DFT results

Compound & Space group & System & Method & Remark & Result & experiment \\
\hline
rhombohedral Cr$_2$Se$_3$ & - & under biaxial strain of +1.2% in the (0001) plane & GGA-PBE & - & largest spin moment on one atom 2.877 μB; energy relative to the unstrained cell 1.746 meV/atom; mean in-plane stress, positive in tension 1.339 GPa & unstrained Cr2Se3 (R-3): ordered moment 2.6 μB (for Cr, 6.5 K, quoted from the magnetic structure study of Adachi et al.) \\
Sn$_8$CuAu & C222, No. 21 & +2% [100] uniaxial strain & optB88-vdW & doubtful & density of states within about 0.2 eV of the Fermi level 0.539 states/eV per atom & - \\
TiBaO$_3$ & I4/m, No. 87 & under biaxial strain of -2% in the (001) plane & GGA-PBE & - & hole mass (harmonic mean over directions) 2.242 m_e; energy relative to the unstrained cell 4.402 meV/atom; mean in-plane stress, positive in tension -2.107 GPa & - \\
ordered In$_{0.5}$Ga$_{0.5}$P$_{0.75}$Sb$_{0.25}$ & Amm2, No. 38 & -2.4% [100] uniaxial strain & GGA-PBE & - & volume 26 Å³ per atom & - \\
B2NP & R3m & - & LDA & - & volume 9 Å³ per atom & - \\
NiCoB & Fmmm, No. 69 & under biaxial strain of -1.2% in the (100) plane & GGA-PBEsol & - & longest distance from Ni to its first shell of neighbours 2.656 Å; strain normal to the (100) plane 1.054 % & - \\
SnTiPb$_2$O$_6$ & I4mm, No. 107 & under biaxial strain of -0.8% in the (001) plane & r²SCAN & - & volume 13 Å³ per atom & - \\
NbBiLi$_2$Se$_6$ & P4/m, No. 83 & at a pressure of 2 GPa & LDA & - & density of states within about 0.2 eV of the Fermi level 0.356 states/eV per atom & - \\
InAlN2 & R3m & - & GW (G0W0 from PBEsol) & - & calculated smallest direct gap 1.581 eV & Al0.5In0.5N (alloy, wurtzite, P63mc): optical gap 2.56 eV (film, sputtered on sapphire, degenerate n-type 10^20-10^21 cm-3, Burstein-Moss shifted) \\
ordered Hf$_{0.5}$Zr$_{0.5}$O$_2$ & P-4m2, No. 115 & - & GW (G0W0 from LDA) & - & calculated smallest direct gap 6.130 eV & - \\
SiP$_2$O$_7$ & P6$_3$/m, No. 176 & - & HSE06@PBE & - & calculated smallest direct gap 8.129 eV & - \\
VBiSe$_2$Te$_2$ & P2/m, No. 10 & - & PBE+D3(BJ) & - & net moment 0.0 μB per atom & - \\
Pr$_2$O$_3$ & P-3m1, No. 164 & +1% [0001] uniaxial strain & MS2 & - & net moment 0.8 μB per atom & - \\
WS$_3$ & P4/nmm, No. 129 & - & vdW-DF-C09 & - & calculated band gap 0.0 eV & - \\
ordered Cd$_{0.25}$Zn$_{0.75}$S$_{0.25}$Te$_{0.75}$ & Pm, No. 6 & under biaxial strain of +1% in the (001) plane & GGA-PBE & - & energy relative to the unstrained cell 1.072 meV/atom; mean in-plane stress, positive in tension 0.689 GPa & - \\
BiSbS$_3$ & - & sheet & GGA-PBE & - & hole mass (harmonic mean over directions) 1.557 m_e & - \\